When Cu2CdGeSSe3 (space group Cm, #8) (under 3 GPa) is calculated with DFT (r2SCAN), the length of lattice vector a is 7.956 angstrom, the lattice constant b is 7.980 angstrom, the c-axis lattice parameter is 6.660 angstrom, the ρ_calc is 5.656 g/cc, the average nearest-neighbor distance is 2.326 angstrom and the distance from sulfur to the closest atom in its first coordination shell is 2.235 angstrom.

When ordered Sc0.75Al0.25N (space group I4/mmm, #139) (-0.5% (001) biaxial strain) is calculated with hybrid DFT (HSE06), the length of lattice vector a is 4.406 angstrom, the c-axis lattice parameter is 8.752 angstrom, the ρ_calc is 4.258 g/cc, the average nearest-neighbor distance is 2.154 angstrom, the distance from scandium to the closest atom in its first coordination shell is 2.188 angstrom and the distance from scandium to the furthest atom in its first coordination sphere is 2.282 angstrom.

In the lab, TiPd (Pmma) shows a = 4.56 Å (powder, X-ray diffraction, on the paper's own axes). When alpha-TiPd is calculated with DFT (r2SCAN), the length of lattice vector a is 4.561 angstrom, the lattice constant b is 2.778 angstrom, the c-axis lattice parameter is 4.875 angstrom, the ρ_calc is 8.297 g/cc, the average nearest-neighbor distance is 2.722 angstrom and the distance from palladium to the closest atom in its first coordination shell is 2.722 angstrom.

We ran DFT (r2SCAN) on In3Al2P5 (space group I-4m2) and found that its length of lattice vector a is 4.050 angstrom, its c-axis lattice parameter is 28.70 angstrom, its ρ_calc is 3.904 g/cc, its average nearest-neighbor distance is 2.467 angstrom, its distance from indium to the closest atom in its first coordination shell is 2.534 angstrom and its distance from indium to the furthest atom in its first coordination sphere is 2.544 angstrom.

We ran DFT (r2SCAN) on TaNbSi (space group Fmmm, #69) and found that its length of lattice vector a is 5.073 angstrom, its lattice constant b is 8.736 angstrom, its c-axis lattice parameter is 8.748 angstrom, its ρ_calc is 10.35 g/cc and its average nearest-neighbor distance is 2.604 angstrom.

We ran DFT (r2SCAN) on CdSnGeZnO4 (space group Pm, #6) and found that its length of lattice vector a is 4.756 angstrom, its lattice constant b is 3.172 angstrom, its c-axis lattice parameter is 7.708 angstrom, its ρ_calc is 6.188 g/cc, its average nearest-neighbor distance is 2.002 angstrom and its angle β between the conventional lattice vectors a and c is 91.43 deg.

When Cd2C (space group Fm-3m, #225) is calculated with DFT (r2SCAN), the length of lattice vector a is 5.827 angstrom, the ρ_calc is 7.950 g/cc, the average nearest-neighbor distance is 2.523 angstrom and the mean separation ⟨d⟩ between cadmium and its 4 closest neighbors is 2.523 angstrom.

In experiments on MgCN2 (R-3m), a = 3.273, c = 14.128 Å (powder X-ray diffraction). We ran hybrid DFT (HSE06) on MgCN2 (space group R-3m, #166) and found that its length of lattice vector a is 3.270 angstrom, its c-axis lattice parameter is 14.10 angstrom, its ρ_calc is 2.454 g/cc, its average nearest-neighbor distance is 1.466 angstrom and its mean separation ⟨d⟩ between magnesium and its 6 closest neighbors is 2.200 angstrom.